Computed values

ZrSi2-type HfSi2, point defect H(i)⁰, 30 atoms per supercell by PBE → density of states N(E) averaged over approximately EF ± 0.4 eV 0.272 states/eV per atom
SnCs2Br2I4 in Imm2, no. 44 by PBE → volume 46 A^3/atom
TaCuS2 in P63mc, Zr substituting for Ta, 1 in 8 by PBE → substitution energy -1.3 eV
NiPt2Pd3Si3 in Pm, no. 6 by r2SCAN → average distance between Si and its 9 nearest neighbours 2.523 angstrom
TiSiO4 in I-4, no. 82, point defect v(Ti)⁰, 24 atoms per supercell, pure elements as reference by LDA (remark: doubtful: it includes the strain energy of another functional's geometry) → E_form 18.6 eV
Cr2MoSi6 in C222, no. 21, point defect Cr(Mo)⁰, 36 atoms per supercell, pure elements as reference by PBEsol → E_form 0.2 eV
CaBr2, sheet by HSE06 → computed width of the largest electronic gap close to EF 6.459 eV, computed energy separation between the highest filled and lowest empty states 6.459 eV
NiCo3YB in P6/mmm, no. 191 by PBEsol → E_form -0.4 eV/atom
fcc Co by BLYP → density of states N(E) averaged over approximately EF ± 0.2 eV 1.173 states/eV per atom, Fermi velocity averaged over the Fermi surface 3.745 10⁵ m/s, spin polarization around the Fermi energy -74.87 %, maximum local spin moment 1.709 μ_B [experimental value: Co (cubic close-packed (fcc), nanocrystalline, Fm-3m): ordered moment 1.8 μB (film, 21.6 nm, for Co, 300 K, SQUID magnetometry)]
InBNP in R3m, no. 160, (11-20) surface plane, 5.1 Å thick film by PBE → average distance from each atom to its closest neighbor 1.753 angstrom, film thickness (nucleus to nucleus) 3.615 angstrom, closest atom–atom distance 1.392 angstrom
Ga5P2As2Sb in I-4m2 by PBEsol → elastic stiffness constant C13 50.54 GPa, elastic stiffness constant C33 110.4 GPa, elastic stiffness constant C44 53.18 GPa, Poisson's ratio νH in the Hill approximation 0.247, Vickers hardness HV from an empirical formula 6.507 GPa, longitudinal wave speed cL in a polycrystal 5.066 km/s
calcite-type ZnCO3 by PBEsol+D3(BJ) → volume 9 A^3/atom [experimental value: volume 9.39 Å³/atom (diffraction)]
eta-Hf3N2 in R-3m, (11-20) surface, 8.0 Å film by PBEsol → electron work function 3.2 eV
fluorite-type SrCl2 in Fm-3m by SCAN (remark: doubtful: it includes the strain energy of another functional's geometry) → E_form -2.9 eV/atom [experimental value: formation enthalpy -198.1 kcal/mol (single crystal, 298 K)]
ZnCd2SSe2 in I-4m2, no. 119, point defect v(Se)⁰, 30 atoms per supercell by PBEsol → computed width of the largest electronic gap close to EF 1.378 eV, computed energy separation between the highest filled and lowest empty states 1.378 eV
orthorhombic WP2 by r2SCAN → density of states N(E) averaged over approximately EF ± 0.4 eV 0.164 states/eV per atom
zinc-blende SnC in F-43m, (110) surface, 8.9 Å film, hydrogen-capped by PBE+D3 (remark: doubtful: it includes the strain energy of another functional's geometry) → surface energy referenced to the bulk and molecular H2 -0.102 J/m²
Al2Ga2N3As in Cm, no. 8 by PBE → unit-cell edge length a 12.51 angstrom, b-axis lattice constant 3.379 angstrom, lattice constant c 5.893 angstrom
PtTe2, film, in (10-10) orientation,, around 10 Å in thickness by PBE → electron work function 4.8 eV
alpha-cristobalite GeO2 in P41212, no. 92, (1 0 0) surface plane, 7.4 Å thick film by PBE → electron affinity χ 4.8 eV
VRuO4 in P21/c, no. 14, (0 1 0) surface plane, 9.5 Å thick film by PBEsol → average distance from each atom to its closest neighbor 1.853 angstrom, film thickness (nucleus to nucleus) 8.693 angstrom, closest atom–atom distance 1.703 angstrom
InYB2N4 in Cm, no. 8, (0 1 0) surface plane, 7.2 Å thick film by PET-OMAD-S+D3(BJ) (machine-learned potential) → surface energy per unit area 0.6 J/m²
WNb4CN4 in P3m1, no. 156, point defect F(C), on 1 of 4 sublattice sites by r2SCAN → density of states N(E) averaged over approximately EF ± 0.4 eV 0.195 states/eV per atom
CdO in F-43m, (110) surface, 7.3 Å film by PBE → computed E_gap 0.7 eV [experimental value: bulk CdO (phase not stated): band gap 0.84 eV (low-temperature data where available)]
Ti3CN2 in Cmmm by PET-MAD-S 1.6 (machine-learned potential) → softest optical mode frequency at q = 0 (negative if unstable) 198.3 cm⁻¹
Hg2ZnCd9S12 in Cm, no. 8 by PBE → electron band mass 0.11 m_e
ordered HgSe0.4Te0.6 in R3m, no. 160 by Stillinger-Weber (force field) → Hill shear modulus 15.75 GPa, E_VRH 42.36 GPa, elastic stiffness constant C11 68.75 GPa, elastic stiffness constant C12 35.46 GPa, elastic stiffness constant C13 32.74 GPa, elastic stiffness constant C33 71.15 GPa
Mo4S3Te5 in Pm, sheet, 2 layers by LDA (remark: doubtful) → electron work function 5.2 eV
SiO2 in Imma, no. 74, point defect v(O)⁰ (site 1 of 3), supercell of 36 atoms, under oxygen-rich conditions by LDA (remark: doubtful: it includes the strain energy of another functional's geometry) → E_form 5.7 eV
Al2CuRu in P4/mmm, no. 123, (1 1 0) surface plane, 6.4 Å thick film by LDA → average distance from each atom to its closest neighbor 2.528 angstrom, film thickness (nucleus to nucleus) 4.337 angstrom, closest atom–atom distance 2.489 angstrom
TaNb2N3 in P-6m2, neutral N interstitial, 24-atom cell, from the pure elements by PBEsol → E_form 4.8 eV
InGa2PAs2 in P3m1, Si substituting for Ga (next to 1 As and 3 P), 1 in 8 by BLYP (remark: doubtful: it includes the strain energy of another functional's geometry) → substitution energy 1.2 eV